CeSbTe (space group Pnma) by r2SCAN+rVV10 → mean atomic volume 30.0 Å^3/atom; vs experiment: volume 30.15 Å³/atom (diffraction)
orthorhombic BeSiN2 (space group Pna21) by SCAN → mean atomic volume 8.3 Å^3/atom; vs experiment: volume 8.36 Å³/atom (diffraction)
Hf4O (space group P-43m), no spin by r²SCAN → mean atomic volume 20.3 Å^3/atom
Hg16Cd15ReO16Se16 (space group P1) by r²SCAN → mean atomic volume 21.8 Å^3/atom
Mo₃₁SbO₄₈ (space group R3) by r2SCAN+U → mean atomic volume 12.1 Å^3/atom
IrHfGe (space group Pnma) by GGA-PBEsol → mean atomic volume 16.2 Å^3/atom
Ti₂GeSi (space group P2₁/m) by GGA-PBEsol → mean atomic volume 15.1 Å^3/atom
TiHfN₂ (space group P4/mmm) by r2SCAN+rVV10 → mean atomic volume 10.6 Å^3/atom
Cu₂BiLa₃O₈ (space group P4mm) by r²SCAN → mean atomic volume 14.2 Å^3/atom
Cu2Cd3P10 (space group R3m) by r2SCAN+rVV10 → mean atomic volume 19.1 Å^3/atom
cotunnite (plumbous chloride) by r2SCAN+rVV10 → mean atomic volume 25.8 Å^3/atom; vs experiment: volume 25.91 Å³/atom (diffraction)
Bi3InO6 (space group R-3) by r²SCAN → mean atomic volume 16.5 Å^3/atom
Hf3C2O (space group C2/m) by r²SCAN → mean atomic volume 12.3 Å^3/atom
MoLuO₃ (space group Pnma) by r2SCAN+U → mean atomic volume 12.0 Å^3/atom
ScMn4P2 (space group P42/mnm) by r²SCAN → mean atomic volume 13.5 Å^3/atom
ReZnSr₂O₆ (space group I4/m) by r²SCAN → mean atomic volume 12.4 Å^3/atom; vs experiment: volume 12.46 Å³/atom (diffraction)
silver(I) triflate (AgCSO₃F₃) (space group R3̄) by r2SCAN+rVV10 → mean atomic volume 13.8 Å^3/atom; vs experiment: volume 14.78 Å³/atom (100 K, diffraction)
In₁₆Zn₇HgO₃₂ (space group P4̄3m) by r2SCANh → mean atomic volume 12.8 Å^3/atom
NbTa₂Hf₂C₅ (space group R3m) by r²SCAN → mean atomic volume 11.7 Å^3/atom
MgHgSi2P4 (space group I-4) by r²SCAN → mean atomic volume 21.0 Å^3/atom
Pt₇Ca₈SiF₄₈ (space group R3̄) by r2SCAN0 → mean atomic volume 14.6 Å^3/atom
TaTi₄C₅ (space group I4/m) by r²SCAN → mean atomic volume 10.3 Å^3/atom
4H-SnSe2 (space group P63mc) by vdW-DF-cx → mean atomic volume 25.6 Å^3/atom; vs experiment: SnSe2 (P-3m1): volume 25.73 Å³/atom (diffraction)
AuSbTe (space group C2/m) by r2SCAN+rVV10 → mean atomic volume 27.1 Å^3/atom
Heusler MnCo₂Si (space group Fm3̄m) by r²SCAN → mean atomic volume 10.9 Å^3/atom; vs experiment: volume 11.09 Å³/atom (diffraction)
Sr2InN (space group Cmcm) by r²SCAN → mean atomic volume 26.1 Å^3/atom
AgPd₂Mg (space group I4/mmm) by GGA-PBEsol → mean atomic volume 15.5 Å^3/atom
Pt₅LaGe₂ (space group Immm) by r²SCAN → mean atomic volume 17.8 Å^3/atom
AlScB₄ (space group P6/mmm) by r2SCAN+rVV10 → mean atomic volume 9.1 Å^3/atom
holmium orthotantalate (HoTaO₄) (space group C2/c) by r²SCAN → mean atomic volume 12.1 Å^3/atom
Rb2TiBr4F2 (space group I4/mmm) by HSE06+D3 → mean atomic volume 27.9 Å^3/atom
Y₂Ba₃O₆ (space group I4/mmm) by r2SCAN+rVV10 → mean atomic volume 18.4 Å^3/atom